* LiGa2 in Imma, #74: r2SCAN mass per unit volume 4.73 g/cc, atomisation energy per atom 2.69 eV per atom, density of states at the Fermi level 0.215 per eV per atom
* SrCuSF in P4/nmm, #129: r2SCAN volume per atom 16.8 Å³ per atom [experimental value: volume = 16.94 Å³/atom (diffraction)]
* Bi2ScO4Cl in P4/mmm, #123: r2SCAN+rVV10 computed band gap 2.05 eV
* NaLi2PdPt2 in P4/mmm, #123: r2SCAN mass per unit volume 10.02 g/cc, atomisation energy per atom 3.65 eV per atom, density of states at the Fermi level 0.344 per eV per atom
* Ga2Al3 in Pmmm, #47: a learned potential, on a structure that the potential relaxed and DFT didn't equilibrium volume V0 from ML force field relaxation only (no DFT relaxation) 18.39 Å³ per atom, formation energy from a machine-learning potential on its own relaxed structure without DFT relaxation 0.070 eV per atom, energy relative to competing phases from a machine-learning potential, on a geometry optimized with the potential but not with DFT 70 meV atom⁻¹
* TiPtAl in P63/mmc, #194: r2SCAN net spin moment 0.00 Bohr magnetons per atom
* KMnBi in P4/nmm, #129: r2SCAN+rVV10 volume per atom 30.6 Å³ per atom
* Zr3Ru3Sb2As in P-62m, #189: r2SCAN formation energy per atom -0.69 eV per atom
* Mg3CuZn5 in P-3m1, #164, compare: elements: BEEF-vdW BEEF-vdW formation energy -0.142 eV per atom, Bayesian error estimate for the energy of formation (BEEF-vdW) 0.025 eV per atom
* ThFe2Si2 in I4/mmm, #139: r2SCAN hyperbolic window width ΔE 0.00 eV, chroma C* 3, CIELAB lightness 75, a* (+ red, − green) 1, CIE b* 3, minimum plasma energy over polarizations 2.03 eV
* AgTmTe2 in P3m1, #156: r2SCAN+rVV10 volume per atom 30.8 Å³ per atom
* V2Mo2O11 in C2, #5: r2SCAN+rVV10 mass per unit volume 3.94 g/cc, E_hull (compound itself excluded from the hull) 28 meV atom⁻¹, atomisation energy per atom 5.80 eV per atom